Computed values

Task: estimate the PW91 result for zinc-blende InP.
Answer: volume 26.3 Å³ per atom
As measured, it has a volume of 25.03 Å³/atom (diffraction).

Q: What does DFT-PBEsol give for Cu3Ir (Pm-3m)?
A: The volume is 12.1 Å³ per atom.

Task: estimate the DFT-r2SCAN result for cubic Li2KSb (No. 225).
Answer: volume 23.3 Å³ per atom

Q: What does DFT-PBEsol give for Cs2AgSbCl6 double perovskite (Fm-3m) (+3.6% biaxial strain in the (111) plane)?
A: The volume is 30.4 Å³ per atom.
Experimentally, unstrained Cs2AgSbCl6 (Fm-3m) has a volume of 30.32 Å³/atom (213 K, diffraction).

Q: What does DFT-PBE give for tetragonal Al5PtW2 (No. 123)?
A: The volume is 15.4 Å³ per atom.

Task: estimate the PET-OMAD-S (machine-learned potential) result for ω-Ti (at 6 GPa).
Answer: volume 15.7 Å³ per atom
When Ti (P63/mmc) at ambient pressure is measured, the volume is 17.64 Å³/atom (diffraction).

Task: estimate the rigid-ion Morse (force field) result for Mg2SiO4 (Fd-3m) (+1.6% uniaxial strain along [001]).
Answer: volume 9.7 Å³ per atom
Experimentally, unstrained Mg2SiO4 (Fd-3m) has a volume of 9.36 Å³/atom (diffraction).

Task: estimate the DFT-r2SCAN result for WC-type MoP (-0.8% uniaxial strain along [0001]).
Answer: volume 14.4 Å³ per atom
Experimentally, unstrained MoP (P-6m2) has a volume of 14.35 Å³/atom (diffraction).